First-principles data

PBE+D3(BJ) run on MoSSe in P3m1, +0.5% biaxial strain in the (0001) plane finished: unit cell dimension a = 3.227 Å, length of lattice vector c = 24.74 Å, ρ_calc = 6.162 g/cm3, mean nearest-neighbour distance = 2.457 Å, minimum distance from Se to its nearest neighbors = 2.517 Å, distance from Se to its farthest first-shell neighbor = 2.527 Å [expt.: MoSSe (P3m1): a = 3.25 Å (film, 1 layer, 13 K, STM height profile)]
PBEsol run on TiVO4 in Cmmm, +1% uniaxial strain along [001] finished: calculated E_g = 0.00 eV